compound; symmetry; experiment; method; result
HfTaN (hafnium tantalum nitride); P4/nmm; -; DFT-HSE06; calculated band gap including spin-orbit coupling 0.00 eV
BaLaAuTe2S; Cmcm; -; r²SCAN+rVV10 shifted to the HSE06 gap; "a-axis refractive index at 589 nm 3.35; b-axis refractive index at 589 nm 3.50; refractive index n in the crystallographic c direction at λ = 589 nm 3.22"
GaC4N2H4Cl3; C2/c; -; r²SCAN+rVV10; "hole effective mass at 2° from [101] 1.4 m_e; effective mass of holes in the b direction 11 m_e; mh* along [10−1] 11 m_e"
Ce5NdN6 (cerium neodymium nitride); C2/m; -; DFT-r2SCAN; "ρλ along the worst axis 23.0 ×10⁻¹⁶ Ω m²; charge-current spin polarization Pj -61 %"
CsNa2BS3; Pmmn; -; r²SCAN + spin-orbit coupling; "energy separation of the spin-split valence bands 0.00 meV; linear-in-k valence-band spin-splitting parameter 0.00 eV Å; SOC-induced conduction-band spin splitting 0.00 meV; spin-splitting strength α in the conduction band 0.00 eV Å"
LaMgZr2 intermetallic; P4mm; -; DFT-r2SCAN; "rigidity modulus 27.0 GPa; Young's modulus E 69.3 GPa; Poisson's coefficient ν 0.28; volumetric mass density 5.45 g/cm^3; B 53.0 GPa; universal anisotropy index A^U 1.2"
iron platinum; Cm; FePt (P4/mmm): formation enthalpy = -45.9 kJ/mol (give or take 0.02); DFT-r2SCAN; heat of formation -0.25 eV per atom
Y4CoAu intermetallic; P-1; -; DFT-r2SCAN; heat of formation -0.33 eV per atom
Na3CeNp2N6 (sodium cerium neptunium nitride); C2/m; -; DFT-r2SCAN; "5f-projected electron count per Np site in the occupied bands 3.8; band center ε_5f − EF of occupied Np states -1.83 eV; 2p-projected electron count per N site in the occupied bands 3.8; band center ε_2p − EF of occupied N states -2.93 eV"
HfAuB (hafnium gold boride); Cmcm; -; DFT-r2SCAN; "average Bader charge of Hf 1.74 e; average Bader charge of Au -0.75 e; average Bader charge of B -0.99 e"
Fe2HfSb (iron hafnium antimonide); Fm-3m; -; DFT-r2SCAN; "real part ε1 of the complex permittivity for 633 nm light 11; imaginary dielectric function ε2(633 nm) 14"
Zn3Al2 intermetallic; R-3m; -; DFT-r2SCAN; "average volume of zinc atoms by Bader partitioning 15.1 Å3; average volume of aluminum atoms by Bader partitioning 14.9 Å3"
LiSr2(CN2)Br3; Fd-3m; -; r²SCAN shifted to the HSE06 gap; "lowest photon energy with direct absorption coefficient α_dir ≥ 10 μm⁻¹ 6.01 eV; direct optical absorption coefficient α at λ = 589 nm 0.00 per μm; limiting efficiency of a 0.5-micrometre-thick solar cell based on the direct absorption spectrum 0.0 %"
In2Cr2TiS6 (indium chromium titanium sulfide); C2/m; -; DFT-r2SCAN; "indium electric field gradient (Vzz) -4.10 ×10²¹ V/m²; (Vxx − Vyy)/Vzz at the In site 0.05; abs(CQ) for In 76.6 MHz; highest NQR transition frequency for In 12.8 MHz; chromium electric field gradient (Vzz) -0.70 ×10²¹ V/m²; (Vxx − Vyy)/Vzz at the Cr site 0.71"
MgSn2Te3; Fddd; -; DFT-HSE06; calculated band gap 0.70 eV
K2Zr(OH)6; R-3; -; DFT-r2SCAN; "O–H nearest-neighbor distance 0.98 Å; Zr–O nearest-neighbor distance 2.11 Å; K–O nearest-neighbor distance 2.78 Å"